crystal; space group; case; expt.; functional; remark; result
MoVIr2; P4/mmm; -; -; optB88-vdW; -; formation energy -0.4 eV/atom
Cd4SSe2Te; Cm; -; -; Stillinger-Weber (force field); -; bulk modulus 52 GPa
Nb3Pd; Pm-3n, cubic; -; -; LAK; -; density of states within about 0.2 eV of the Fermi level 1.100 states/eV per atom
cooperite (PtS); -; -; optical gap = 0.8 eV (tetragonal, B17, polycrystal); TM; -; computed band gap 0.6 eV
L12 Ag3Mg; Pm-3m; -; a = 4.109 Å (diffraction); r2SCAN meta-GGA; -; "density 8.258 g/cm³; mean distance to the nearest neighbour 2.914 Å; lattice constant a 4.120 Å; mean distance from the Mg site to its 12 nearest neighbours 2.914 Å"
Rh2Co3Ni; C2/m; +2% uniaxial strain along [001], other dimensions held; -; HSE12s; -; "density of states within about 0.2 eV of the Fermi level 0.301 states/eV per atom; spin polarisation near the Fermi level -8.57 %; largest spin moment on one atom 2.566 μB; energy relative to the unstrained cell 3.011 meV/atom; uniaxial stress, positive in tension 3.502 GPa"
AuErY2Zn2; P-3m1, trigonal; -; -; PET-OMat-S (machine-learned potential); -; bulk modulus 68 GPa
ordered GaP0.875As0.125; R3m, rhombohedral; -; -; GGA-PBEsol; -; volume 20 Å³/atom
Cd3MgSe7Zn3; R3m, rhombohedral; -; -; GGA-PBEsol; -; elastic Debye temperature 218.3 K
Mo2NTa; Cmmm, orthorhombic; -; -; HSE06 hybrid DFT; -; computed band gap 0.0 eV
Cd2O3Sr; P-3m1, trigonal; -; -; DFT-LDA; -; computed band gap 0.9 eV
BeSe; P42/mnm, tetragonal; +1% uniaxial strain along [001]; -; GFN1-xTB (tight binding); -; "energy relative to the unstrained cell 0.950 meV/atom; uniaxial stress, positive in tension 1.678 GPa"
FeGeN2; P63/mmc; -; -; PBEsol+DMFT; -; "largest lasting moment of a d shell in the paramagnet 1.711 μB; largest instantaneous moment of a d shell 2.289 μB"
F2TeTh; Pmmn, orthorhombic; -2.4% uniaxial strain along [001], other dimensions held; -; GGA-PBEsol; -; computed band gap 1.3 eV
Ga2GdIr2; I4/mmm, tetragonal; -; -; AM05+U; -; volume 18 Å³/atom
Fe2Pt; Cmmm; on the lattice of Fe2Co; -; EAM (force field); without LO-TO splitting; highest zone-center phonon frequency 334 cm-1
6H-CSi; -; -; -; DFT-LDA; -; lowest optical phonon at the zone centre (negative if imaginary) 145.2 cm⁻¹
HfSiTa; P4/nmm, tetragonal; -; -; r2SCAN meta-GGA; -; "density of states within about 0.2 eV of the Fermi level 0.371 states/eV per atom; Drude plasma energy (mean over directions) 4.380 eV; Drude plasma energy (in the basal plane) 4.951 eV; Drude plasma energy (along c) 2.918 eV; resistivity times mean free path, ρλ (mean over directions) 16.50 10⁻¹⁶ Ω m²; resistivity times mean free path, ρλ (in the basal plane) 13.56 10⁻¹⁶ Ω m²"
CuY; Pm-3m, cubic; -; C11 = 116 GPa, C12 = 48.4 GPa (300 K, experiment quoted from Morris et al. 2004), C44 = 32.3 GPa (300 K, experiment quoted from Morris et al. 2004); GGA-PBEsol; -; "density of states within about 0.4 eV of the Fermi level 0.718 states/eV per atom; shear modulus (Hill average) 36.97 GPa; Young's modulus (Hill average) 95.85 GPa; elastic constant C11 122.0 GPa; elastic constant C12 56.60 GPa; elastic constant C44 40.14 GPa"
AsCsHK; P3m1, trigonal; -; -; GGA-PBEsol; -; mean electron effective mass 0.26 m_e
ordered Hf0.2Zr0.8Se2; P-3m1, trigonal; +3% uniaxial strain along [11-20], other dimensions held; -; r²SCAN+rVV10; -; lowest optical phonon at the zone centre (negative if imaginary) 12.47 cm⁻¹
Ga3MgO; Pm-3m, cubic; -; -; GGA-PBEsol; -; density of states within about 0.2 eV of the Fermi level 0.438 states/eV per atom
Ga2S2Te; I41md, tetragonal; +1.5% uniaxial strain along [100]; -; HSE03; -; computed band gap 2.8 eV
Ag2S2Se2SiZn; C2, monoclinic; -; -; MACE-MPA-0 (machine-learned potential); -; formation energy -0.4 eV/atom
ordered Ge0.25Si0.75; P3m1, trigonal; -1.2% biaxial strain in the (0001) plane; -; HSE06 hybrid DFT; -; computed band gap 1.0 eV
Ag2CdCl6Pb; R3, rhombohedral; -; -; GGA-PBEsol; doubtful; hole mass (harmonic mean over directions) 1.452 m_e
Al3AsSb2; I-4m2, tetragonal; -; -; optB86b-vdW; -; computed smallest direct gap 0.920 eV
AlAuGa2Sb4; C2/m, monoclinic; -; -; r2SCAN meta-GGA; without LO-TO splitting; highest zone-center phonon frequency 218 cm-1
MnO6SSr2; Fm-3m, cubic; -; -; r2SCAN meta-GGA; not the ground state; lowest optical phonon at the zone centre (negative if imaginary) 101.8 cm⁻¹
ordered Rb0.6Na0.4I; Immm, orthorhombic; -; -; GGA-PBEsol; -; "transverse speed of sound in a polycrystal 1.277 km/s; elastic Debye temperature 124.0 K"
LaRh2NiB; P4/mmm; -; -; MACE-MPA-0 (machine-learned potential); -; volume 15 Å³/atom
Mg2Hf5Zr3Zn2; Imm2; -; -; r2SCAN meta-GGA; -; "density of states within about 0.4 eV of the Fermi level 0.720 states/eV per atom; shear modulus (Hill average) 44.50 GPa; Young's modulus (Hill average) 114.1 GPa; highest zone-centre vibration of the computed cell 244.9 cm⁻¹; energy of mixing from MgZr4Zn and MgHf4Zn in the P4/mmm structure 6.500 meV/atom; Poisson's ratio (Hill average) 0.282"